Calculated properties

Ti3ZrC2S2 (11-20) surface (space group No. 156), d_slab = 6.5 Å
functional: HSE06 hybrid DFT
density of states N(E) averaged over approximately EF ± 0.2 eV: 0.352 states/eV per atom

layered perovskite RuSr2O4 (001) surface (space group No. 139), d_slab = 6.3 Å
functional: r2SCAN meta-GGA
average nearest-neighbor distance: 2.181 Å
film thickness (nucleus to nucleus): 4.133 Å
shortest nearest-neighbor distance: 1.926 Å

lautite (CuAsS), phosphorus substitutional on arsenic (P_{As}), 1 out of 16
functional: BLYP
density of states N(E) averaged over approximately EF ± 0.4 eV: 0.069 states/eV per atom

β-TeO3, indium substitutional on tellurium (In_{Te}), 1 out of 8
functional: rev-vdW-DF2
total magnetic moment per cell: 3 μ_B
maximum local spin moment: 0.261 μ_B

TaHf2S4Se2 (space group No. 164)
functional: optPBE-vdW
density of states N(E) averaged over approximately EF ± 0.4 eV: 0.274 states/eV per atom

NiAs-type NbS, antimony substitutional on niobium (Sb_{Nb}), 1 out of 24
functional: r2SCAN+SOC
density of states N(E) averaged over approximately EF ± 0.4 eV: 0.606 states/eV per atom

Al3V5 (space group No. 119)
functional: PET-OMAD-S (machine-learned potential)
elastic constant C11: 153.6 GPa
elastic constant C12: 165.3 GPa
elastic constant C13: 147.9 GPa
elastic constant C33: 190.5 GPa
elastic constant C44: 86.76 GPa

MnRb2F5 (space group No. 123)
functional: RS-DDH
calculated widest gap in the density of states around EF: 6.958 eV
calculated E_LUMO − E_HOMO: 6.958 eV
maximum local spin moment: 3.489 μ_B
expt.: ordered moment = 3.3 μB (for Mn, neutron powder diffraction)

NbTe2 (space group No. 187), isolated sheet, 2L
functional: rVV10
workfunction: 5.23 eV

Al (space group No. 139), cadmium substitutional (Cd_{Al}), 1 out of 36
functional: DFT-LDA
remark: doubtful: it includes the strain energy of another functional's geometry
substitution energy: 0.46 eV

Ni2PtGe4 (10-11) surface (space group No. 166), d_slab = 9.8 Å
functional: DFT-LDA
remark: doubtful: it includes the strain energy of another functional's geometry
surface energy σ: 1.23 J/m²

Ti2HfMg3N6 (space group No. 12), neutral nitrogen self-interstitial (N_{i}), 48-site supercell
functional: GGA-PBEsol
calculated E_LUMO − E_HOMO: 0.079 eV

Ru4CuAl5, (110) film, about 9 Å thick ({310} on the underlying cubic axes)
functional: DFT-LDA
density of states N(E) averaged over approximately EF ± 0.2 eV: 0.714 states/eV per atom

RuV2 (space group No. 139), iron substitutional on ruthenium (Fe_{Ru}), 1 out of 9
functional: HSE06 hybrid DFT
density of states N(E) averaged over approximately EF ± 0.4 eV: 0.559 states/eV per atom

Ir5VNb4 (110) surface (space group No. 123), d_slab = 8.0 Å
functional: GGA-PBEsol
surface energy σ: 3.15 J/m²

W2Ti (space group No. 139)
functional: MVS
density of states N(E) averaged over approximately EF ± 0.2 eV: 0.963 states/eV per atom
average vF: 4.253 10⁵ m/s

Cd6SeTe5 (space group No. 156), neutral cadmium vacancy (V_{Cd}) (site 4 of 6), 36-site supercell
functional: r2SCAN meta-GGA
mean outward displacement of first-shell atoms from the defect site: -0.223 Å
largest atomic shift in the host crystal: 0.277 Å

Ti5NbIr6 (space group Immm)
functional: MACE-MPA-0 (machine-learned potential)
B0: 240 GPa

NiIrScY (space group No. 216)
functional: v2-sregTM
density of states N(E) averaged over approximately EF ± 0.2 eV: 0.549 states/eV per atom
average vF: 5.733 10⁵ m/s

CdO (space group No. 160)
functional: MN12-SX
calculated widest gap in the density of states around EF: 0.976 eV
calculated E_LUMO − E_HOMO: 0.976 eV
expt.: CdO (Fm-3m): optical gap = 2.3 eV (undoped)

Rh2Cr (10-10) surface (space group No. 194), d_slab = 6.9 Å
functional: GGA-PBEsol
remark: doubtful
net spin moment: 0.18 μ_B/atom

In5NiY3 (space group No. 157), neutral indium vacancy (V_{In}) (12-fold site), supercell size: 27 atoms, reference: pure elements
functional: GGA-PBEsol
formation enthalpy: 1.92 eV

RuAl2 (space group I4/mmm), As substituting for Al, 1 in 18
functional: TM
total magnetic moment per cell: 0.000 μ_B
maximum local spin moment: 0.000 μ_B

Nb2O2F3 (001) surface (space group No. 15), d_slab = 5.4 Å
functional: PBEsol+DMFT
maximum PM-phase persistent d-shell moment: 0.807 μ_B
largest instantaneous d-shell moment m_inst: 1.495 μ_B